First-principles data

Q: What does HSE06 give for AgHg2InTe4 [I-42m]?
A: The theoretical minimum direct band gap is 0.43 eV and the theoretical band gap including spin-orbit coupling is 0.15 eV.

Q: What does HSE06 give for Be2PbSiP4 [I-4]?
A: The theoretical minimum direct band gap is 1.40 eV.

Q: What does HSE06 give for YCrGeO5 [Pbam]?
A: The theoretical minimum direct band gap is 4.87 eV, the density is 5.55 g/cm³ and the E_compound − E_competing phases is -4 meV atom⁻¹.

Task: estimate the HSE06 result for Ag2SnSe3 [Cc].
Answer: theoretical minimum direct band gap 1.26 eV and theoretical band gap including spin-orbit coupling 1.19 eV
Experiment gives Ag2SnSe3 (phase not stated) a band gap of 0.81 eV (293 K, photoelectric gap, photoconductivity).

Task: estimate the HSE06 result for InO(OH) [Pmn21].
Answer: theoretical minimum direct band gap 3.53 eV and theoretical band gap including spin-orbit coupling 3.53 eV
In experiments on InO(OH) (Pmn21), the optical gap is 3.7 eV (at an unstated temperature, by diffuse reflectance, on a powder).

Task: estimate the HSE06 result for Ca4Sb2S [I-42d].
Answer: theoretical minimum direct band gap 1.74 eV, theoretical band gap including spin-orbit coupling 1.57 eV, density 3.64 g/cm³ and E_compound − E_competing phases 72 meV atom⁻¹

Q: What does HSE06 give for Bi4O7 [P-1]?
A: The theoretical minimum direct band gap is 2.31 eV and the theoretical band gap including spin-orbit coupling is 2.12 eV.
When it is measured, the band gap is 1.89 eV (optical gap quoted from earlier work).

Q: What does HSE06 give for Te5O4F22 [I4_1/a]?
A: The theoretical minimum direct band gap is 5.42 eV.

Task: estimate the HSE06 result for monoclinic silver carbonate.
Answer: theoretical minimum direct band gap 2.65 eV

Q: What does HSE06+D3 give for SrGeSe2 [Pmc21]?
A: The theoretical minimum direct band gap is 1.10 eV, the theoretical band gap including spin-orbit coupling is 1.04 eV, the density is 5.39 g/cm³ and the E_compound − E_competing phases is 33 meV atom⁻¹.

Q: What does r²SCAN give for LiAlSiO4 [I-4]?
A: The theoretical minimum direct band gap is 6.46 eV.

Task: estimate the HSE06 result for ZnSe (zinc selenide).
Answer: theoretical minimum direct band gap 2.33 eV, theoretical band gap including spin-orbit coupling 2.19 eV, density 5.17 g/cm³ and E_compound − E_competing phases -540 meV atom⁻¹
In the lab, it shows a band gap of 2.7 eV (bulk), a band gap of 2.82 eV and a density of 5.27 g/cm³ (300 K).

Q: What does HSE06 give for CdIn2GeN4 [Pmn2_1]?
A: The theoretical minimum direct band gap is 1.44 eV.

Q: What does HSE06 give for PoO2 [Pbca]?
A: The theoretical minimum direct band gap is 3.62 eV, the theoretical band gap including spin-orbit coupling is 2.93 eV, the density is 8.73 g/cm³ and the E_compound − E_competing phases is -142 meV atom⁻¹.
When PoO2 (cubic, Fm-3m) is measured, the density is 8.9 g/cm³ (298 K).

Task: estimate the HSE06 result for CsBrO4 [I41/amd].
Answer: theoretical minimum direct band gap 5.60 eV

Q: What does HSE06+D3 give for CdZn3S4 [P-43m]?
A: The theoretical minimum direct band gap is 3.04 eV, the theoretical band gap including spin-orbit coupling is 3.01 eV, the density is 4.43 g/cm³ and the E_compound − E_competing phases is 15 meV atom⁻¹.
Measurements on Cd0.25Zn0.75S (alloy, P63mc) find a band gap of 3.2 eV (film, optical absorption).